DFT results

When BaF2 (Fm-3m) is measured, the highest zone-centre phonon is 240.9 cm⁻¹ (fluorite, single crystal, 300 K, Raman spectroscopy). PET-MAD, harmonic, on a structure that the potential relaxed and DFT didn't gives cubic barium difluoride (remark: without LO-TO splitting) a highest Γ-point phonon frequency of 240 cm^-1.
PBE0 predicts that wurtzite cadmium(II) selenide (remark: without LO-TO splitting) has a highest Γ-point phonon frequency of 184 cm^-1.
RPBE predicts that PtSe2 in P-3m1 (remark: it relaxed far from the starting structure; without LO-TO splitting) has a highest Γ-point phonon frequency of 219 cm^-1.
revTPSS predicts that 1T-vanadium(IV) selenide (remark: without LO-TO splitting) has a highest Γ-point phonon frequency of 346 cm^-1.
In the lab, CuGaO2 (R-3m) shows a highest zone-centre phonon of 729 cm⁻¹ (rhombohedral delafossite, Raman spectroscopy). vdW-DF3-opt2 predicts that delafossite copper(I) gallium oxide (remark: without LO-TO splitting) has a highest Γ-point phonon frequency of 693 cm^-1.
Measurements on HgCl (I4/mmm) find a highest zone-centre phonon of 270 cm⁻¹ (A1g symmetric Hg-Cl stretch, Raman). hybrid DFT (HSE06) predicts that mercury monochloride in #139 (remark: without LO-TO splitting) has a highest Γ-point phonon frequency of 287 cm^-1.
As measured, AgF (Fm-3m) has a zone-centre TO phonon of 5.1 THz (NaCl structure). PBE+D3 gives rock-salt argentous fluoride (remark: without LO-TO splitting) a highest Γ-point phonon frequency of 181 cm^-1.
As measured, RbBr (Fm-3m) has a highest zone-centre phonon of 88 cm⁻¹ (film, far-infrared transmission). r2SCANh gives B1 rubidium bromide (remark: without LO-TO splitting) a highest Γ-point phonon frequency of 88 cm^-1.
In the lab, Sb2Te3 (R-3m) shows a highest zone-centre phonon of 165 cm⁻¹ (rhombohedral, Raman spectroscopy). PET-OMAD, harmonic, on a structure that the potential relaxed and DFT didn't predicts that rhombohedral diantimony tritelluride in #166 (remark: without LO-TO splitting) has a highest Γ-point phonon frequency of 156 cm^-1.
When La2Hf2O7 (Fd-3m) is measured, the highest zone-centre phonon is 755 cm⁻¹ (pyrochlore, powder, highest Raman-active mode, F2g, Raman spectroscopy). vdW-DF-cx gives pyrochlore LHO in #227 (remark: without LO-TO splitting) a highest Γ-point phonon frequency of 756 cm^-1.
When AlN (F-43m) is measured, the highest zone-centre phonon is 646 cm⁻¹ (film, infrared spectroscopic ellipsometry). HSE06+D3 predicts that aluminium nitride in #216 (remark: without LO-TO splitting) has a highest Γ-point phonon frequency of 687 cm^-1.
In the lab, GaN (F-43m) shows a highest zone-centre phonon of 552 cm⁻¹. SCAN gives zinc-blende gallium mononitride (remark: without LO-TO splitting) a highest Γ-point phonon frequency of 547 cm^-1.
Experiment gives AlAs (F-43m) a highest zone-centre phonon of 363 cm⁻¹ (zinc blende, Raman). AM05 gives zinc-blende AlAs in F-43m (remark: without LO-TO splitting) a highest Γ-point phonon frequency of 351 cm^-1.
PBE0 gives orthorhombic YFO (remark: without LO-TO splitting) a highest Γ-point phonon frequency of 668 cm^-1.
Measurements on MnF2 (P42/mnm) find a highest zone-centre phonon of 476 cm⁻¹ (polarized Raman scattering at room temperature). DFT (PBE) gives rutile manganous fluoride in #136 (remark: without LO-TO splitting) a highest Γ-point phonon frequency of 436 cm^-1.
In the lab, NaCl (Fm-3m) shows a highest zone-centre phonon of 164 cm⁻¹ (film, far-infrared transmission). vdW-DF2 predicts that rock-salt NaCl in Fm-3m (remark: without LO-TO splitting) has a highest Γ-point phonon frequency of 163 cm^-1.